Simulation summary

Al$_7$Cu in P2/m, substitutional Ga impurity at the Al site (GaAl) (site 2 of 5), 1 out of 28; PBEsol; unit-cell edge length a 4.851 Å; b 2.841 Å; lattice constant c 9.133 Å; average of the 12 shortest interatomic distances from the doping site 2.841 Å; relative change in mean atomic volume 0.044 %
Heusler Pd$_2$LiGe in Fm-3m; r²SCAN; calculated bandgap 0.00 eV [expt.: band gap 0 eV (a metal, no gap)]
Pd$_2$Se$_3$S in P2$_1$; SCAN (remark: doubtful); electronic DOS in a window of about ±0.4 eV centered on the Fermi energy 0.233 states/eV per atom
Sn$_3$C$_5$ in P-43m; PBEsol; unit-cell edge length a 4.673 Å; calculated density 6.772 g/cm^3; average distance from each atom to its closest neighbor 1.842 Å; average distance between each C atom and its closest neighbour 1.637 Å